DFT results

compound; space group; case; functional; result; observed
CdPmSrF7(0001); P-1; -; r2SCAN+rVV10; surface energy per unit area 0.6 J m⁻²; -
Ti3MgN4; Cmmm; -; r2SCAN; heat of formation -1.8 eV/atom; -
GaW17P2(001); P4/mmm; -; r2SCAN; surface energy per unit area 0.1 J m⁻²; -
PdBi3; P-3m1; -; r2SCAN; "shear modulus μ 17 GPa; elastic modulus (E) 48 GPa"; -
KNbO3; P4mm; -; r2SCAN+rVV10; heat of formation -2.8 eV/atom; KNbO3 (orthorhombic perovskite, Amm2): formation enthalpy -1336 kJ/mol (powder, 298 K, oxide melt solution calorimetry with thermochemical cycle)
Co13Y3B2; P6/mmm; -; r2SCAN; net magnetic moment μ 1.0 μ_B/atom; -
CaCN2 (calcium cyanamide); R-3m; -; G0W0 with the Bethe-Salpeter equation (from r2SCAN); "lowest direct exciton energy (G0W0+BSE) 5.79 eV; calculated binding energy of the exciton associated with the optical gap 0.88 eV"; -
Fe8Ga; I4/mmm; -; r2SCAN; heat of formation 0.0 eV/atom; -
MgCdSiS4; I-4; -; r2SCAN+rVV10; "shear modulus μ 15 GPa; elastic modulus (E) 40 GPa"; -
W2TaScC4; R-3m; -; r2SCAN; net magnetic moment μ 0.0 μ_B/atom; -
AuTaTiN(0001); R-3m; -; r2SCAN; H2O adsorption energy ΔE_ads in the molecular state from r2SCAN -0.29 eV; -
VGaLiO4; Imma; -; r2SCAN; atomic volume 10 A^3/atom; -
Cr3FeN2(001); P4/nmm; -; RPBE; "adsorption energy of atomic hydrogen at the GGA-RPBE level 0.20 eV; ΔE_OH* (RPBE) -0.24 eV; H adsorption energy minus OH adsorption energy (RPBE) 0.44 eV"; -
ScGdRb2O4; P2/c; U: 5, valence: 3; r2SCAN+U, with Gd³⁺ and U = 5 eV; E_g (r2SCAN+U, 4f electrons included) 3.63 eV; -
CeBa2N2; P4/nmm; -; r2SCAN+rVV10; atomic volume 27 A^3/atom; -
Pt2Ni; P-3m1; -; PBEsol; calculated VBM–CBM gap 0.0 eV; -
ZnSrTe2; Pnma; -; r2SCAN+rVV10; "crystallographic density D_x 5.35 g cm⁻³; decomposition energy (negative if stable) 111 meV atom⁻¹; atomization energy per atom 3.33 eV/atom"; -
SnPdF8; P-1; -; HSE06; "calculated minimum direct band gap 3.59 eV; calculated E_gap with SO coupling 3.52 eV"; -
AlBPN(01-18); R3m; -; r2SCAN+rVV10; surface energy per unit area 1.8 J m⁻²; -
KGeTaO5; Pna2_1; -; HSE06; calculated minimum direct band gap 5.68 eV; -
ordered Mg0.5Zn0.5O; P4/nmm; -; r2SCAN; "self-trapping energy E_ST of a hole 0.09 eV; energy of the self-trapped hole level above the valence band maximum 1.33 eV"; -
Ta2NbB6; R-3m; -; r2SCAN; net magnetic moment μ 0.0 μ_B/atom; -
ZnPt2Ru3O12; Cmmm; -; r2SCAN; "crystallographic density D_x 8.23 g cm⁻³; decomposition energy (negative if stable) 16 meV atom⁻¹; atomization energy per atom 4.65 eV/atom; DOS(E_F) 0.23 per eV per atom"; -
Y6Pt7Ag; R-3; (02-21) surface; r2SCAN; surface energy per unit area 1.2 J m⁻²; -
Cs2SiSe3; C2/m; -; r2SCAN+rVV10; bulk elastic modulus 16 GPa; -
ordered Sn0.5Ge0.5O2; Cmmm; -; HSE06; heat of formation -1.6 eV/atom; -
Hf2CuBeAl2; C2/m; -; r2SCAN; atomic volume 15 A^3/atom; -
Hf5Y4N10; P2/m; -; r2SCAN; net magnetic moment μ 0.0 μ_B/atom; -
KTh2(PO4)3 (potassium thorium phosphate); R-3c; -; HSE06; "calculated minimum direct band gap 6.73 eV; calculated E_gap with SO coupling 6.73 eV"; -
Cs2Ba3Mo3Re2O20; I41/a; -; r2SCAN, quasi-harmonic to first order; "average linear CTE at 300 K (r2SCAN) 15.6 ×10⁻⁶ K⁻¹; r²SCAN mean coefficient of linear thermal expansion (CLTE) between 300 and 1000 K 16.4 ×10⁻⁶ K⁻¹; average Grüneisen parameter at 300 K (r2SCAN) 1.02; isochoric temperature derivative of pressure at 300 K from r2SCAN 1.77 MPa/K"; -
Na4AlSe3; C2/m; neutral Se vacancy, Se-rich; r2SCAN+rVV10; defect formation energy 4.1 eV; -
Ta15Hf6Na6N28; P-3; -; r2SCAN; net magnetic moment μ 0.0 μ_B/atom; -